Q: What does DFT-PBEsol give for trigonal CuNiCo (P3m1)?
A: The elastic tensor component C12 is 148.9 GPa, the elastic tensor component C13 is 114.7 GPa, the elastic tensor component C33 is 378.0 GPa, the elastic tensor component C44 is 78.18 GPa, the largest local spin magnetic moment μ_spin is 1.631 μB and the Poisson's ratio (Voigt–Reuss–Hill average) is 0.306.

Task: estimate the DFT-PBEsol result for tetragonal NiPdFeMn (P4mm).
Answer: elastic tensor component C12 63.96 GPa, elastic tensor component C13 158.5 GPa, elastic tensor component C33 254.2 GPa, elastic tensor component C44 108.0 GPa, largest local spin magnetic moment μ_spin 3.452 μB and Poisson's ratio (Voigt–Reuss–Hill average) 0.311

Q: What does DFT-PBE give for tetragonal Al2PtCo (P4/mmm)?
A: The elastic tensor component C12 is 163.6 GPa, the elastic tensor component C13 is 150.1 GPa, the elastic tensor component C33 is 254.4 GPa, the elastic tensor component C44 is 104.0 GPa, the largest local spin magnetic moment μ_spin is 0.781 μB and the Poisson's ratio (Voigt–Reuss–Hill average) is 0.334.

Task: estimate the DFT-PBEsol result for L10 PdNi.
Answer: elastic tensor component C12 127.8 GPa, elastic tensor component C13 182.6 GPa, elastic tensor component C33 261.7 GPa, elastic tensor component C44 123.5 GPa, largest local spin magnetic moment μ_spin 0.801 μB and Poisson's ratio (Voigt–Reuss–Hill average) 0.326

Task: estimate the DFT-PBEsol result for tetragonal NiFeMn2 (P4/mmm).
Answer: elastic tensor component C12 181.9 GPa, elastic tensor component C13 157.6 GPa, elastic tensor component C33 227.3 GPa, elastic tensor component C44 138.8 GPa, largest local spin magnetic moment μ_spin 2.800 μB and Poisson's ratio (Voigt–Reuss–Hill average) 0.310

In experiments on SnFe3 (P63/mmc), the ordered moment is 2.2 μB (for Fe, saturation magnetisation).
Q: What does DFT-PBEsol give for cubic SnFe3 (Fm-3m)?
A: The elastic tensor component C12 is 163.9 GPa, the elastic tensor component C44 is 114.7 GPa and the largest local spin magnetic moment μ_spin is 2.555 μB.

Task: estimate the DFT-PBE result for cubic NiVSi (F-43m).
Answer: elastic tensor component C12 129.9 GPa, elastic tensor component C44 86.01 GPa and largest local spin magnetic moment μ_spin 0.807 μB

Q: What does DFT-PBE give for tetragonal ZnCo2Fe (P4/mmm)?
A: The elastic tensor component C12 is 139.6 GPa, the elastic tensor component C13 is 144.4 GPa, the elastic tensor component C33 is 177.0 GPa, the elastic tensor component C44 is 125.6 GPa, the largest local spin magnetic moment μ_spin is 2.666 μB and the Poisson's ratio (Voigt–Reuss–Hill average) is 0.309.

Task: estimate the DFT-PBEsol result for tetragonal AlZnMn2 (P4/mmm).
Answer: elastic tensor component C12 46.58 GPa, elastic tensor component C13 114.7 GPa, elastic tensor component C33 160.0 GPa, elastic tensor component C44 127.4 GPa, largest local spin magnetic moment μ_spin 2.448 μB and Poisson's ratio (Voigt–Reuss–Hill average) 0.262

Q: What does DFT-PBEsol give for tetragonal FeCrAs (P4/nmm) (remark: doubtful)?
A: The elastic tensor component C12 is 127.0 GPa, the elastic tensor component C13 is 100.1 GPa, the elastic tensor component C33 is 326.3 GPa and the elastic tensor component C44 is 73.29 GPa.

Q: What does DFT-PBE give for tetragonal Ni2Fe (I4/mmm)?
A: The elastic tensor component C12 is 76.44 GPa, the elastic tensor component C13 is 149.3 GPa, the elastic tensor component C33 is 274.2 GPa, the elastic tensor component C44 is 123.1 GPa and the largest local spin magnetic moment μ_spin is 2.645 μB.